| Crystal | Symmetry | Case | Theory | Average volume per atom [Å³ per atom] | experiment |
|---|---|---|---|---|---|
| Ni<sub>2</sub>PdCo | C2/m | - | GGA-PBE | 12 | - |
| GaIn<sub>3</sub>N<sub>4</sub> | P-43m | biaxially strained by +2.4% in the (110) plane | PET-OMat-S+D3(BJ) (machine-learned potential) | 15 | - |
| GeSiO<sub>4</sub> | Cc | biaxially strained by +1% in the (100) plane | rigid-ion Morse (force field) | 15 | - |
| TiAu | Pmma | at 9 GPa | GGA-PBEsol | 15 | TiAu (Pm-3m) at ambient pressure: volume 17.23 Å³/atom (diffraction) |